Simulation summary

At the MACE-MPA-0 (machine-learned potential) level, Sr$_2$Cu$_2$ZrSe$_5$ (space group C2/m) shows a lowest optical phonon at the zone centre (negative if imaginary) of 46.91 cm⁻¹.

According to r2SCAN, In2Al5As6Sb (space group R3m) has a formation energy of -0.5 eV per atom.

According to HSE06, ZrNi5 (space group Cmmm) has a volume of 12 Å³ per atom.

At the LDA+SOC level, SrCaSb (space group I4/mmm) shows a lowest optical phonon at the zone centre (negative if imaginary) of 64.69 cm⁻¹.

At the PET-OMAD-S (machine-learned potential) level, Hg$_3$STe$_2$ (space group Imm2) (cell parameters taken from Cd$_3$STe$_2$) shows a lowest optical phonon at the zone centre (negative if imaginary) of 11.23 cm⁻¹.

According to LDA, Y$_2$AgSi (space group Amm2) has a density of states within about 0.2 eV of the Fermi level of 0.821 states/eV per atom, a mean Fermi velocity of 2.477 10⁵ m/s, a Drude plasma energy (mean over directions) of 2.401 eV and a resistivity times mean free path, ρλ (mean over directions) of 27.54 10⁻¹⁶ Ω m².

According to PBEsol, LiHSe (space group Cc) ([001] axis strained uniaxially by -0.8%) (remark: without LO-TO splitting) has a highest zone-center phonon of 2229 cm⁻¹.

At the GAM level, RbGaH$_4$ (space group F$\bar{4}$3m) shows a lowest optical phonon at the zone centre (negative if imaginary) of -163.8 cm⁻¹, a mean electronic relative permittivity of 2.565, a long-wavelength refractive index (mean over directions) of 1.601 and a birefringence (extraordinary less ordinary index) of 0.000.

According to HISS, Co$_2$CuAl (space group I4/mmm) (remark: doubtful: the cell isn't fully relaxed) has a lowest optical phonon at the zone centre (negative if imaginary) of -439.0 cm⁻¹.

According to PBEsol+SOC, FeRu$_3$ (space group C2/m) (remark: not the ground state) has a density of states within about 0.2 eV of the Fermi level of 1.244 states/eV per atom, a largest spin moment on one atom of 2.126 μB and a largest orbital moment on one atom, in size of 0.073 μB.

At the PET-OMAD-S (machine-learned potential) level, BaYAgSe3 (space group Cmcm) shows a volume of 26 Å³ per atom. Experimentally, it has a volume of 26.36 Å³/atom (diffraction).

At the PBEsol level, PrYO2 (space group R-3m) shows a volume of 19 Å³ per atom.

At the optB86b-vdW level, MgAuZn$_2$ (space group I4/mmm) (cell parameters taken from MgPdZn$_2$) shows a density of states within about 0.2 eV of the Fermi level of 0.326 states/eV per atom and a mean Fermi velocity of 9.296 10⁵ m/s.

According to PBEsol, CsCl-type CsI (space group Pm-3m) (at 2 GPa) has a shear modulus (Hill average) of 12.44 GPa, a Young's modulus (Hill average) of 31.54 GPa, an elastic constant C11 of 35.81 GPa, an elastic constant C12 of 16.01 GPa and an elastic constant C44 of 14.50 GPa. When CsI (CsCl type, Pm-3m) at ambient pressure is measured, the shear modulus is 7.3 GPa. When CsI (Pm-3m) is measured, the C11 is 27.4 GPa (at 4.2 K, on a single crystal). When CsI (Pm-3m) at ambient pressure is measured, the Young's modulus is 18 GPa and the C12 is 6.7 GPa (single crystal, 298 K, adiabatic). When CsI (cesium chloride, Pm-3m) at ambient pressure is measured, the C44 is 6.2 GPa (single crystal).

At the PET-OMAD-S (machine-learned potential) level, ordered In0.25Ga0.25Al0.5P (space group P-4m2, #115) (remark: without LO-TO splitting) shows a highest zone-center phonon of 446 cm⁻¹.

According to r2SCAN, In2LuAlS6 (space group R3) has a lowest optical phonon at the zone centre (negative if imaginary) of 73.45 cm⁻¹, a mean electronic relative permittivity of 7.035, a long-wavelength refractive index (mean over directions) of 2.652 and a birefringence (extraordinary less ordinary index) of -0.034.

According to HSE06, FeNbO$_4$ (space group Cmmm) (remark: not the ground state) has a computed band gap of 2.4 eV. Experiment gives FeNbO4 (alloy, Pbcn) a band gap of 2.08 eV (photoelectrochemical spectral response).

According to HSEsol, YPt$_3$P (space group P4mm) has a lowest optical phonon at the zone centre (negative if imaginary) of 80.63 cm⁻¹.

At the PBEsol level, Al3P2As (space group Pmn21) shows a longitudinal speed of sound in a polycrystal of 7.019 km/s, a transverse speed of sound in a polycrystal of 3.919 km/s and an elastic Debye temperature of 469.2 K.

According to HSE12s, YScAl$_2$N$_4$ (space group C2/m) (+2.4% (010) biaxial strain, out-of-plane dimension fixed) has a computed band gap of 2.1 eV.

According to HSE06, Ir2RhPt (space group Pmm2) (remark: doubtful: it includes the strain energy of another functional's geometry) has a formation energy of 0.0 eV per atom.

At the GAM level, Zr$_6$WPt (space group I4/mmm) ([110] axis strained uniaxially by -1.6%) shows a volume of 21 Å³ per atom.

At the r²SCAN+SOC level, HfTaNbC$_2$ (space group Imm2) (remark: doubtful: it includes the strain energy of another functional's geometry) shows a formation energy of -0.8 eV per atom.

At the HSE12s level, 1T-SnSe2 (space group P-3m1) (+3% biaxial strain in the (0001) plane, other dimensions held) shows a computed band gap of 1.2 eV. Experimentally, unstrained SnSe2 (CdI2 type, P-3m1) has a band gap of 0.97 eV (single crystal, 300 K, indirect, forbidden transitions, optical absorption edge).

According to HISS, ZrFe$_5$ (space group F$\bar{4}$3m) (under an applied pressure of 5 GPa) has a volume of 14 Å³ per atom.

According to PBEsol, Pb$_2$BiNbO$_6$ (space group C2/m) has a transverse speed of sound in a polycrystal of 1.911 km/s and an elastic Debye temperature of 261.3 K.

According to LDA, Ti4WCu3 (space group P4/mmm) (remark: doubtful: it includes the strain energy of another functional's geometry) has a formation energy of 0.0 eV per atom.

At the MS2 level, SrAlGaSe4 (space group Ama2) (remark: doubtful) shows a hole mass (harmonic mean over directions) of 0.742 m_e.

According to r2SCAN, Sc$_3$As$_2$S (space group Immm) (-3% (100) biaxial strain, out-of-plane dimension fixed) has a lowest optical phonon at the zone centre (negative if imaginary) of 123.8 cm⁻¹.

According to r2SCAN, CaSnO$_2$ (space group Pmmn) has a formation energy of -2.2 eV per atom.

At the r²SCAN+D3(BJ) level, Ba$_2$SrCaO$_4$ (space group P2/m) ([100], [010] shear strain component = +5.4%) shows a lowest optical phonon at the zone centre (negative if imaginary) of 48.73 cm⁻¹, a mean electronic relative permittivity of 3.800 and a long-wavelength refractive index (mean over directions) of 1.949.

At the LDA level, Y$_2$CuO$_2$ (space group I4/mmm) shows a volume of 17 Å³ per atom.